DFT results

crystal  symmetry  functional  volume [Å³ per atom]  experimental value
GdAl3  Pm-3m  DFT (r2SCAN)  19.3  -
W2HI5  Amm2  r2SCAN+U+rVV10  35.0  -
tetragonal BVO  I4/mcm, tetragonal  DFT (PBE)  13.1  BiVO4 (Pbcn): volume 13.51 Å³/atom (diffraction)
rhombohedral Mn$_2$SnF$_{12}$  R$\bar{3}$, rhombohedral  r2SCAN+U  13.2  -
rhombohedral InSnI$_3$  R3c, rhombohedral  DFT (r2SCAN)  45.6  -
cubic Cs$_2$InAsBr$_6$  Fm$\bar{3}$m, cubic  r2SCAN+rVV10  35.0  -
trigonal TiNbVMoC$_4$  P3m1, trigonal  DFT (r2SCAN)  10.1  -
BaHg2  P6/mmm  DFT (r2SCAN)  32.2  -
tetragonal Lu$_2$Pt$_2$Sn  P4/mbm, tetragonal  DFT (PBE)  21.3  -
UPdGa5  P4/mmm  DFT (r2SCAN)  18.4  -
triclinic Li$_2$Co$_2$(PO$_4$)(P$_2$O$_7$)  P1, triclinic  r2SCAN+U  11.7  -
orthorhombic YAgS$_2$  P2$_1$2$_1$2$_1$, orthorhombic  DFT (r2SCAN)  22.2  -
triclinic (H$_3$O)H$_2$PO$_3$  P1, triclinic  r2SCAN+rVV10  9.4  -
Ba3Lu4O9  C2/m  hybrid DFT (HSE06)  15.9  Ba3Lu4O9 (R3): volume 16.24 Å³/atom (diffraction)
Li4CoFe2O7  C2  r2SCAN+U  10.8  -
ScFeB4  Pbam  DFT (r2SCAN)  8.6  -
tetragonal BaCo$_2$Ge$_2$  I4/mmm, tetragonal  DFT (r2SCAN)  20.2  -
orthorhombic AgBSeS  I2$_1$2$_1$2$_1$, orthorhombic  r2SCANh  17.5  -
orthorhombic MnRuP  Pnma, orthorhombic  DFT (r2SCAN)  13.5  -
triclinic LiCaFeF$_6$  P1, triclinic  DFT (r2SCAN)  12.8  -
hexagonal WNiSi  P$\bar{6}$2m, hexagonal  DFT (r2SCAN)  12.6  -
monoclinic CuNiO$_2$  C2/m, monoclinic  hybrid DFT (HSE06)  9.6  -
SnO  Cmcm  DFT (PBE)  19.9  SnO (P4/nmm): volume 17.46 Å³/atom (diffraction)
rhombohedral Ba$_2$BiRuO$_6$  R$\bar{3}$, rhombohedral  DFT (r2SCAN)  15.2  Ba2BiRuO6 (Cmcm): volume 15.85 Å³/atom (293 K, diffraction)